Calculated properties

At the PBE level, Ga3P2As (space group Cm, No. 8) (ordered, space group Imm2) shows an energy relative to the Cm order of -1.851 meV/atom.
At the revPBE level, TaNbCN (space group P4/mmm, No. 123) shows a density of states within about 0.2 eV of the Fermi level of 0.402 states/eV per atom and a mean Fermi velocity of 8.624 10⁵ m/s.
According to PBE+D3(BJ), HfZr2Se6 (space group C2/m) (+2.4% uniaxial strain along [100]) has an energy relative to the unstrained cell of 4.490 meV/atom and a uniaxial stress, positive in tension of 2.484 GPa.
At the RPBE level, BaMgPCl (space group P4/nmm, No. 129) shows an energy of formation of -1.42 eV/atom.
According to PBE, MgLa2TiO6 (space group P21/c, No. 14) has a lattice constant a of 5.586 Å, a lattice constant b of 5.659 Å, a lattice constant c of 9.688 Å, a density of 5.913 g/cm³, a mean distance to the nearest neighbour of 2.077 Å and a β of the conventional cell of 125.1 °. When it is measured, a = 5.564 Å (powder XRD, on the paper's own axes).
At the HSE06 level, a sheet of ScSb3Te6 (remark: doubtful) shows an electron affinity of 4.23 eV.
At the r²SCAN level, Al6O (space group R-3m, No. 166) shows a density of 1.966 g/cm³, a mean distance to the nearest neighbour of 2.120 Å, a lattice constant a of 7.373 Å, a lattice constant c of 19.14 Å and a mean distance from the Al site to its first shell of neighbours of 2.539 Å.
At the PBEsol level, YbZn2Sb2 (space group P-3m1, No. 164) (keeping the YbMg2Sb2 lattice) shows a density of states within about 0.2 eV of the Fermi level of 0.091 states/eV per atom, a shear modulus (Hill average) of 18.23 GPa, a Young's modulus (Hill average) of 45.16 GPa, an elastic constant C11 of 61.35 GPa, an elastic constant C12 of 12.56 GPa and an elastic constant C13 of 15.33 GPa.
At the PBE level, a 2D form of chromium diselenide (uniaxial ΔL/L_0 = +2% along the in-plane direction orthogonal to a shortest lattice vector) shows a work function of 5.56 eV.
According to PBE, VNbO4 (space group Cmmm) has a density of states within about 0.2 eV of the Fermi level of 0.565 states/eV per atom, a spin polarisation near the Fermi level of 83.04 % and a largest spin moment on one atom of 1.225 μB.
According to rigid-ion Morse (force field), ordered Ge0.5Si0.5O2 (space group I-4, No. 82) (biaxially strained by +1.5% in the (001) plane) (remark: doubtful) has a volume of 19.0 Å³/atom.
According to LDA, CrNbS4 (space group Cmmm, No. 65) has a density of states within about 0.2 eV of the Fermi level of 0.551 states/eV per atom, a spin polarisation near the Fermi level of 17.12 % and a largest spin moment on one atom of 2.132 μB.
At the PET-OMAD-S (machine-learned potential) level, Y3LiAg2Mg3 (space group Amm2, No. 38) shows an energy of formation of -0.07 eV/atom.
At the PBEsol level, Ba2SnTiO6 (space group P4/mmm) (remark: without LO-TO splitting) shows a top optical phonon of 674 cm-1.
According to PBE, ordered ZnSe0.75S0.25 (space group Pm-3m, No. 221) (remark: doubtful) has a density of states within about 0.2 eV of the Fermi level of 0.256 states/eV per atom.
According to r²SCAN, ordered AlP0.5As0.25Sb0.25 (space group Pm, No. 6) has a bulk modulus of 75 GPa.
At the LDA level, rutile HfO2 (space group P42/mnm) shows a calculated band gap of 3.87 eV. When HfO2 (amorphous) is measured, the band gap is 5.7 eV (electron energy loss spectroscopy).
According to EAM (force field), Co3Cu (space group P-6m2, No. 187) has a volume of 11.3 Å³/atom.
At the rev-vdW-DF2 level, VPtS2Se2 (space group P-3m1) shows a density of 6.689 g/cm³, a mean distance to the nearest neighbour of 2.463 Å, a lattice constant a of 3.555 Å, a lattice constant c of 10.62 Å and a mean distance from the V site to its 6 nearest neighbours of 2.429 Å.
At the PBE+D3(BJ) level, W2SSe3 (space group P3m1) shows a lattice constant a of 3.247 Å, a lattice constant c of 12.62 Å, a density of 9.170 g/cm³ and a mean distance to the nearest neighbour of 2.494 Å.
At the HSE06@PBE level, ordered W0.75Mo0.25S2 (space group P-6m2, No. 187) (biaxially strained by -2.25% in the (0001) plane) shows a calculated smallest direct gap of 2.405 eV. In experiments on W0.75Mo0.25S2 (alloy, P63/mmc), the band gap is 2.27 eV (1 layer, 300 K, scanning tunnelling spectroscopy).
At the PBEsol level, TiNbN2 (space group P4/mmm) (on the lattice of ZrNbN2) shows a mean distance to the nearest neighbour of 2.231 Å and a mean distance from the Ti site to its 6 nearest neighbours of 2.233 Å.
At the PBE+D3(BJ) level, ordered TiS1.5Se0.5 (space group P3m1, No. 156) (keeping the Hf2S3Se lattice) shows a shear modulus (Hill average) of 16.87 GPa, a Young's modulus (Hill average) of 35.49 GPa, an elastic constant C11 of 81.85 GPa, an elastic constant C12 of 6.15 GPa, an elastic constant C13 of -2.19 GPa and an elastic constant C33 of 9.01 GPa.
According to SCAN, Al3BSb2As2 (space group Pmm2) has a calculated smallest direct gap of 0.261 eV.